When gupeiite (Fe₃Si) (ε_[001] = -1.6%, uniaxial) is calculated with HSE06, the net spin moment is 2.1 μ_B/atom. As measured, unstrained Fe3Si (Fm-3m) has a saturation moment per atom of 1.2 μB (saturation magnetization).